We ran r2SCAN on BeCd<sub>4</sub>Te<sub>5</sub> (beryllium cadmium telluride) (#82) and found that its theoretical smallest direct gap is 1.567 eV.

When intermetallic PdNi<sub>4</sub>Ag (#216) is calculated with EAM (force field), the lowest optical-branch frequency at the BZ center (negative for an imaginary mode) is 72.61 cm⁻¹.

Experiment gives unstrained KTaO3 (perovskite, Pm-3m) a band gap of 3.5 eV. When KTaO<sub>3</sub> (potassium tantalum oxide) (#221) (+1% (110) biaxial strain, out-of-plane dimension fixed) is calculated with HSEsol, the theoretical band gap is 3.33 eV.

When SnPtS<sub>4</sub> (tin platinum sulfide) (#12) is calculated with r2SCAN+rVV10, the enthalpy of formation is -0.57 eV/atom.

When unstrained Nb2O5 (orthorhombic, Pbam) is measured, the band gap is 3.5 eV. When Nb<sub>2</sub>O<sub>5</sub> (niobium oxide) (#12) ([001], [010] shear strain component = +4.5%) is calculated with HSE06, the theoretical smallest direct gap is 4.242 eV, the strain-induced change in total energy is 2.406 meV/atom and the tangential stress is 0.977 GPa.

Experimentally, Sb2OS2 (P-1) has a volume of 22.01 Å³/atom (diffraction). When Sb2OS2 (C2/m) is calculated with HSE06+D3, the average volume per atom is 21.9 Å³/atom.

In experiments on NbF5 (C2/m), the volume is 14.72 Å³/atom (diffraction). We ran PET-OMAD-S+D3(BJ) (machine-learned potential) on NbF<sub>5</sub> (niobium fluoride) (#85) and found that its average volume per atom is 14.1 Å³/atom.

We ran PBEsol on Y<sub>2</sub>Nb<sub>3</sub>FeGe<sub>4</sub> (yttrium niobium iron germanide) (#21) and found that its enthalpy of formation is -0.56 eV/atom.

When PbSi<sub>8</sub>C (#160) is calculated with r2SCAN, the C<sub>44</sub> is 44.84 GPa, the polycrystalline Poisson's ratio ν (Hill average) is 0.285, the longitudinal sound speed in the polycrystalline material is 6.207 km s⁻¹, the transverse elastic wave velocity in the polycrystal is 3.401 km s⁻¹ and the Θ<sub>D</sub> (elastic) is 417.8 K.

We ran SG4 on intermetallic Ca<sub>2</sub>Au<sub>5</sub>Al<sub>2</sub> (#123) (under biaxial strain of +1% in the (100) plane) and found that its strain-induced change in total energy is 1.006 meV/atom and its average in-plane stress (tensile positive) is 0.757 GPa.

When CdAs2 (I4122) (+0.8% biaxial strain in the (100) plane) is calculated with PBEsol, the average volume per atom is 24.6 Å³/atom.

When intermetallic TiW<sub>2</sub>Al<sub>2</sub> (#127) is calculated with SevenNet-l3i5 (machine-learned potential) (remark: doubtful: it relaxed to a cell whose proportions differ from the given one's by over 8%), the Hill shear modulus is 90.45 GPa, the polycrystalline Young's modulus (Hill) is 233.8 GPa, the C<sub>11</sub> is 263.9 GPa, the C<sub>12</sub> is 113.8 GPa, the C<sub>13</sub> is 170.6 GPa and the C<sub>33</sub> is 267.3 GPa.